Computed values

magnesium metavanadate (MgV₂O₆) (space group C2/m, monoclinic), under biaxial strain of +1.6% in the (001) plane by optB86b-vdW (remark: doubtful: this method may have relaxed the cell to another structure than the given one) => calculated minimum direct energy gap 2.703 eV
Hg5Se4Te (space group R3m), -1.2% uniaxial strain along [0001] by r²SCAN => lowest optical-branch frequency at the BZ center (negative for an imaginary mode) 14.46 1/cm
NaBa₂SbO (space group P4/mmm, tetragonal) by LDA => V/N 27 Å3/atom
LiNbOsSi (space group F-43m) by r²SCAN => unit cell dimension a 6.046 Å, theoretical density 9.561 g/cc, nearest-neighbor distance averaged over all atoms 2.618 Å
Cd₅Cu (space group Pmmm, orthorhombic) by PBEsol => lowest optical-branch frequency at the BZ center (negative for an imaginary mode) 29.95 1/cm
MgTiGa₆ (space group P4/mmm, tetragonal) by MACE-MPA-0 (machine-learned potential) => lowest optical-branch frequency at the BZ center (negative for an imaginary mode) 70.29 1/cm
Co₃Ni (space group Pm-3m, cubic), under 3 GPa by PBEsol (remark: without LO-TO splitting) => top zone-centre optical mode 268 1/cm
NiAgBi₄ (space group P4/mmm, tetragonal) by LDA (remark: without LO-TO splitting) => top zone-centre optical mode 119 1/cm
Mg₄CdZnO₆ (space group P-3m1, trigonal) by PBEsol => RI at 193 nm 2.031, optical constant k at λ = 193 nm 0.541, static refractive index n(0) averaged over directions 1.989, optical birefringence (extraordinary minus ordinary) 0.002
TaGaAl₂ (space group I4/mmm, tetragonal) by r²SCAN-L => DOS near EF (about ±0.2 eV) 0.132 states/eV per atom
YRu₂Ga₂B (space group P4/mmm, tetragonal) by r²SCAN => V/N 16 Å3/atom
Nb₆PtAg (space group Pm-3, cubic) by PBEsol => Poisson's ratio (Hill) 0.320, longitudinal sound velocity vl (polycrystalline) 5.483 km/s, polycrystalline shear wave velocity 2.821 km/s, ΘD (elastic) 365.0 K
ordered In₀.₅Ga₀.₅Sb₀.₂₅As₀.₇₅ (space group P4mm, tetragonal) by HISS => DOS near EF (about ±0.4 eV) 0.276 states/eV per atom
ZnAsTe (space group Pmn2₁, orthorhombic) by r²SCAN => theoretical density 6.219 g/cc, nearest-neighbor distance averaged over all atoms 2.534 Å, unit cell dimension a 3.900 Å, cell length b 5.620 Å, c 6.527 Å, average Zn-site bond length (6 nearest neighbors) 2.759 Å
ScGaAl2N4 (space group Pmm2) by PET-OMat-S (machine-learned potential) => VRH shear modulus G 79.65 GPa, Young's modulus E in the Hill approximation 206.2 GPa, Poisson's ratio (Hill) 0.295, longitudinal sound velocity vl (polycrystalline) 8.347 km/s, polycrystalline shear wave velocity 4.503 km/s, ΘD (elastic) 656.0 K
HfRuSn (space group F-43m, cubic) by r²SCAN => E_form -0.4 eV per atom
InBiO3 (space group R-3), at 2 GPa by PBEsol => V/N 14 Å3/atom [experiment: InBiO3 (Pna21) at ambient pressure: volume = 13.99 Å³/atom (diffraction)]
LiCu₂SbS₄ (space group I-42m, tetragonal) by LDA (remark: doubtful: it includes the strain energy of another functional's geometry) => E_mix (ref. Cu₃SbS₄ and Li₃SbS₄, both I-42m) 2.360 meV atom⁻¹
ordered Cd₀.₂₅Hg₀.₇₅TlCl (space group I-42m, tetragonal) by HSE06 => E_form -0.7 eV per atom
CeAu₂Mg (space group Fm-3m, cubic) by WC (remark: doubtful: the average over energy may be far from the value at the Fermi level itself, and can even change the other way) => DOS near EF (about ±0.2 eV) 1.937 states/eV per atom
calcium hexafluorotitanate (CaTiF₆) (space group Fm-3m, cubic) by HSE06+BSE => binding energy of the first direct exciton 3.778 eV, first bright exciton energy EX 4.525 eV, refractive index at λ = 589 nm from the Bethe–Salpeter equation 1.563
LiCd2GaS4 (space group I-42m) by r²SCAN+D4 (remark: without LO-TO splitting) => top zone-centre optical mode 350 1/cm
A15 Ta₃Pt by r²SCAN => DOS near EF (about ±0.2 eV) 1.176 states/eV per atom
tellurium dioxide (TeO₂) (space group Fdd2, orthorhombic), under 15 GPa by HSE06 => calculated minimum direct energy gap 5.203 eV [experiment: TeO2 (alpha-TeO2 (paratellurite), P41212) at ambient pressure: smallest direct gap = 3.79 eV (powder, diffuse reflectance spectroscopy)]
Ti₂Si₃C₅ (space group Imm2, orthorhombic) by PET-OMat-S (machine-learned potential) => B0 180 GPa
delafossite LaCuO₂, +2.4% biaxial (0001) strain at constant perpendicular cell length by PBEsol => lowest optical-branch frequency at the BZ center (negative for an imaginary mode) 108.1 1/cm
Ba2HgCu (space group R3m) by HSE06 => calculated band-gap energy 0.0 eV
PdNiGe (space group P4/nmm, tetragonal) by r²SCAN+rVV10 => E_form -0.5 eV per atom
Nb₂Ru₂CN (space group Pm, monoclinic) by PET-OMat-S (machine-learned potential) => VRH shear modulus G 85.56 GPa, Young's modulus E in the Hill approximation 228.9 GPa, Poisson's ratio (Hill) 0.338, longitudinal sound velocity vl (polycrystalline) 6.165 km/s, polycrystalline shear wave velocity 3.053 km/s, ΘD (elastic) 439.8 K
Ti₂AgAl₃ (space group Cmmm, orthorhombic) by HSE06 => lowest optical-branch frequency at the BZ center (negative for an imaginary mode) 114.3 1/cm
CuTlSSe (space group I212121) by r²SCAN+D4 => calculated band-gap energy 0.0 eV
Pt5SnSb (space group P4/mmm) by PBEsol => B0 201 GPa